Computed values

[r²SCAN+D3(BJ)+SOC] C₃H₃BrN₂S₃ (space group P2₁/m, monoclinic): average volume per atom = 16.3 A^3/atom
[r²SCAN+D3(BJ)] GaN₄ (space group C2/m, monoclinic): average DOS within approximately ±0.2 eV of the Fermi level = 0.291 states/eV per atom
[GGA-PBEsol] Au₂GeO₃ (space group Cc, monoclinic) (remark: doubtful): directionally averaged hole effective mass (harmonic mean) = 1.480 m_0
[RPA@r²SCAN] SeO2 (space group Fm-3m) (remark: doubtful: it includes the strain energy of another functional's geometry): total energy with respect to the P1 structure = 788.6 meV/atom
[GGA-PBEsol] Mn7Ru (space group Im-3m): elastic constant C44 = 136.6 GPa, maximum local spin moment = 2.255 μ_B, Poisson's ratio ν_H in the Hill approximation = 0.349
[GW (G0W0 from PBE)] CdHfF6 (space group R-3), at 6 GPa: theoretical band gap = 8.84 eV
[HSE] CsBiS₂ (space group R3m, rhombohedral): theoretical minimum direct band gap = 2.291 eV, directionally averaged hole effective mass (harmonic mean) = 1.511 m_0 [measured: CsBiS2 (β, CsSbS2 type, P21/c): band gap = 1.43 eV]
[GGA-PBEsol] Co₂NiCu (space group P2₁/m, monoclinic), +3% uniaxial strain along [100], other dimensions held: magnetization M = 0.94 μB per atom
[EAM (force field)] Ag₅Cu₃ (space group Amm2, orthorhombic), -0.8% uniaxial strain along [010]: ΔE vs. the undeformed cell = 0.172 meV/atom, tension-positive uniaxial stress = -0.460 GPa
[GGA-PBEsol] Ba₂BiNbO₆ (space group P1̄, triclinic): a-axis length = 5.994 Å, b lattice parameter = 5.995 Å, c = 6.044 Å, density ρ = 7.212 g/cm³, average nearest-neighbor distance = 2.159 Å
[DFT-LDA] 4H-SiC (space group P63mc), +1.2% shear strain between [1-100] and [0001]: directionally averaged hole effective mass (harmonic mean) = 0.728 m_0 [measured: unstrained SiC (4H, P63mc): hole mass = 1 m_e (density-of-states)]
[DFT-LDA] 2H-Si, -2.4% biaxial strain in the (11-20) plane: theoretical band gap = 0.00 eV [measured: unstrained Si (4-layer polytype, P63/mmc): band gap = 1.2 eV (optical transmission)]
[HSE06+BSE] YLuO₃ (space group Pnma, orthorhombic): index of refraction at 589 nm (excitons included) = 2.030
[HSE] Mg2SnSiN4 (space group I-42m), -0.5% uniaxial strain along [001]: theoretical band gap = 2.77 eV
[GGA-PBEsol] Cr3B2 (space group P4/mbm): average DOS within approximately ±0.2 eV of the Fermi level = 0.772 states/eV per atom
[HSE12s] TaMo₃Rh₂Co₂ (space group Fmm2, orthorhombic) (remark: doubtful: the k-mesh, or the interpolation on it, may be too coarse): average DOS within approximately ±0.2 eV of the Fermi level = 0.626 states/eV per atom
[HSE] Y₃Zn₂In₃ (space group P6̄2m, hexagonal) (remark: doubtful: it relaxed to a cell whose proportions differ from the given one's by over 8%): average DOS within approximately ±0.2 eV of the Fermi level = 0.478 states/eV per atom
[SevenNet-0 (machine-learned potential)] MnAu₅ (space group Pmmn, orthorhombic): B_0 = 118 GPa
[DFT-LDA] WS3 (space group Pbcn), at 1 GPa: theoretical band gap = 0.75 eV
[SevenNet-0 (machine-learned potential)] Ta4V5 (space group P-3m1), on the lattice of Ta4Nb5: B_0 = 89 GPa
[HSE06+D3] BClBrI (space group P2₁/m, monoclinic), -0.5% biaxial strain in the (010) plane: a-axis length = 6.682 Å, b lattice parameter = 7.369 Å, c = 6.717 Å, density ρ = 2.889 g/cm³, average nearest-neighbor distance = 1.866 Å, minimum distance from Cl to its nearest neighbors = 1.728 Å
[SevenNet-l3i5+D3(BJ) (machine-learned potential)] C14H14N4O4 (space group P-1) (remark: doubtful: it relaxed to a cell whose proportions differ from the given one's by over 8%): E_f = -0.27 eV per atom
[r²SCANh] Hf₂SnS₅Se (space group P3m1, trigonal), +3% biaxial strain in the (0001) plane: theoretical minimum direct band gap = 2.358 eV
[r²SCAN+D3(BJ)] Zr3S3Se2Te (space group P3m1), +1.6% biaxial strain in the (0001) plane: a-axis length = 3.810 Å, c = 18.23 Å, density ρ = 4.748 g/cm³, average nearest-neighbor distance = 2.653 Å, minimum distance from Se to its nearest neighbors = 2.665 Å, longest Se–neighbour distance in the first coordination sphere = 2.712 Å
[DFT-LDA] W₂MoSiC₄ (space group P3m1, trigonal), P3m1 order with 40% unlike pairs (remark: doubtful: it includes the strain energy of another functional's geometry): energy relative to the P3m1 ordering with 20% unlike pairs = -2.467 meV/atom
[BEEF-vdW] ZrSnS2Te2 (space group P-3m1): E_f = -0.78 eV per atom
[r²SCANh] Sr₃SiO (space group Imma, orthorhombic), +1% biaxial strain in the (100) plane, other dimensions held: theoretical minimum direct band gap = 0.780 eV [measured: unstrained Sr3SiO (Pnma): band gap = 0.84 eV (powder, diffuse reflectance)]
[HSEsol] Ba2ZnSeO6 (space group Fm-3m): theoretical minimum direct band gap = 1.101 eV
[r²SCAN] Bi3Sb2Se2 (space group C2/m), on the lattice of Bi3Sb2Te2: average DOS within approximately ±0.2 eV of the Fermi level = 0.364 states/eV per atom
[r²SCAN+D3(BJ)] In₂Al₄As₅P (space group P3m1, trigonal): electron band mass = 0.40 m_0
[GGA-PBEsol] Mg₂SnGeP₄ (space group I4̄, tetragonal): elastic Debye temperature θ_D = 343.7 K
[r²SCAN] L21-TiNi₂Al: density ρ = 6.387 g/cm³, average nearest-neighbor distance = 2.532 Å, a-axis length = 5.847 Å, mean bond length between the Ni site and its 8 nearest neighbours = 2.532 Å [measured: density = 6.38 g/cm³ (DO3), a = 5.87 Å]